Simulation summary

formula, symmetry, system, theory, remark, work function [eV], experimental value
TaSeTe, R3m, "2D sheet, 4 layers", PBE+D3(BJ), doubtful, 5.14, -
WTaN2(11-20), P-6m2, 7.2 Å film, r²SCAN, -, 4.67, -
PdPtSi2(100), Pmn2_1, 7.1 Å film, GGA-PBEsol, -, 4.88, -
ScLa3(100), Imm2, 7.2 Å film, GGA-PBEsol, -, 2.85, -
marcasite CrSb2(010), -, 13.8 Å film, r²SCAN, not the ground state, 4.83, -
TaNbCN, R3m, "(11-20) surface, 9.4 Å film", GGA-PBEsol, -, 3.96, -
CSi4(010), C2/m, 7.0 Å film, r²SCAN, -, 4.69, -
MoSSe, -, "Bi_Mo center (next to 4 S and 2 Se) in a sheet, 25% Bi", GGA-PBEsol, -, 5.38, -
MgZn2-type CrBe2(10-10), -, 10.9 Å film, vdW-DF-cx, doubtful, 4.62, -
Li3Sb(111), Pm-3m, 7.1 Å film, DFT-LDA, -, 4.04, -
PtSeTe(10-10), P-3m1, 6.8 Å film, r²SCAN, -, 5.06, -
rocksalt GdSb(001), -, 9.2 Å film, DFT-LDA, -, 4.15, -
ZrHfS2Te2, Pm, "2D sheet, 1 layer", DFT-LDA, doubtful, 4.95, -
Ti2SiGe, -, "film with its surfaces parallel to the (010) planes, about 7 Å thick (on the ordered crystal's own axes), with Pt for the outermost Ge", rev-vdW-DF2, -, 4.26, -
Rh, -, "(111) film, about 11 Å thick", GGA-PBE, -, 5.19, -
Co4Pd3, -, "(100) film, about 10 Å thick ({211} on the underlying cubic axes), with Pt for the outermost Pd", DFT-LDA, -, 5.26, -
AgAu2Zr5Hf(100), Fmm2, 9.2 Å film, DFT-LDA, -, 3.38, -
NiTaSi(110), F-43m, 6.0 Å film, WC, -, 4.50, -
hcp Ti(0001), -, 9.2 Å film, r²SCAN, -, 4.56, work function = 4.45 eV ((0001) face)
Ge2SiC(11-20), R3m, 7.1 Å film, rSCAN, -, 4.72, -
tetragonal Fe2B(101), I4/mcm, 8.0 Å film, BLYP, -, 4.03, Fe2B (I4/mcm): work function = 3.3 eV
Co5Fe2(100), C2/m, 4.1 Å film, GGA-PBE, -, 4.46, -
Co, Fd-3m, "(001) surface, 7.5 Å film", GGA-PBE, -, 4.10, "Co (hcp, P63/mmc): work function = 4.92 eV (He I UPS)"
VTa5C6(100), C2/m, 19.8 Å film, GGA-PBEsol, -, 3.71, -
pyrite-type CuS2(001), -, 8.6 Å film, GGA-PBEsol, -, 5.16, -
MoTi3N2(100), Imm2, 8.3 Å film, GGA-PBEsol, -, 3.47, -
TaTiSi2(100), Immm, 5.4 Å film, GGA-PBEsol, -, 4.37, -
RhLaGe3(100), I4mm, 6.7 Å film, GGA-PBE, -, 3.93, -
orthorhombic SnTi3(001), -, 4.7 Å film, GGA-PBE, -, 4.23, -
NbTaC2(10-10), P-3m1, 16.2 Å film, DFT-LDA, -, 4.89, -
Heusler Ni2MnGe(110), Fm-3m, 6.2 Å film, DFT-LDA, -, 4.51, -
Nb4C3, R3m, "(11-20) surface, 6.2 Å film", GGA-PBE, -, 3.69, -